[B3LYP] rock-salt lead monoselenide (remark: negative for an imaginary frequency, so the structure is unstable in this method; without LO-TO splitting): highest-frequency Γ mode without LO–TO splitting = -44 cm-1; vs experiment: zone-centre TO phonon 5.4 meV (far-infrared reflection)
[HSE06] GdIn3 (Pm-3m) (remark: in its own antiferromagnetic order): net magnetization = 0.00 μB per atom
[PBEsol] alpha-manganese(II) molybdate: mean atomic volume = 13.7 Å³ per atom; vs experiment: volume 14.23 Å³/atom (diffraction)
[HSE06+D3] wolframite indium orthotantalate (P2/c): mean atomic volume = 11.8 Å³ per atom; vs experiment: volume 11.98 Å³/atom (diffraction)
[r2SCAN] MgZn2-type Fe₂Sc: enthalpy of formation = -0.15 eV per atom
[HSE06+D3] CuH (P63mc): unit-cell edge length a = 2.805 Å, cell length c = 4.464 Å; vs experiment: a = 2.893, c = 4.614 Å (wurtzite)
[revPBE] Sr2Si5N8 (Pmn21): enthalpy of formation = -1.01 eV per atom
[rev-vdW-DF2] alpha-CsCl (Pm-3m): enthalpy of formation = -2.15 eV per atom; vs experiment: formation enthalpy -433.3 kJ/mol (298 K)
[r2SCAN+D3] hetaerolite (zinc manganese oxide) (remark: the highest polar mode's): ν_TO(Γ) = 618 cm-1
[optB88-vdW] Na₂Zn₃Se₄O₁₂ (C2/c): calculated smallest direct gap = 3.61 eV
[vdW-DF-cx] gadolinium monosilicide (GdSi) (Pnma): unit-cell edge length a = 7.950 Å, b-axis lattice constant = 3.839 Å, cell length c = 5.716 Å; vs experiment: a = 7.973, b = 3.858, c = 5.753 Å (diffraction, on the paper's own axes)
[revPBE] KSbSe2 (P-1): mean atomic volume = 37.6 Å³ per atom; vs experiment: volume 30.48 Å³/atom (diffraction)
[LDA] silver orthomolybdate (Ag₂MoO₄) (Fd3̄m) (remark: the highest of several): ω_LO(Γ) = 846 cm-1
[r2SCAN] Sn₇Ru₃ (Im3̄m): mean atomic volume = 20.8 Å³ per atom; vs experiment: volume 20.46 Å³/atom (293 K, diffraction)
[vdW-DF3-opt2] Cr3Si-type trimolybdenum silicide: single-crystal elastic constant C33 = 483 GPa, single-crystal elastic constant C44 = 112 GPa, single-crystal elastic constant C66 = 112 GPa; vs experiment: C44 130 GPa (single crystal, nanoindentation)
[vdW-DF2] Pt₃Ta (P2₁/m): unit-cell edge length a = 5.072 Å, b-axis lattice constant = 5.758 Å, cell length c = 9.662 Å, ∠(a, c) = 100.57 °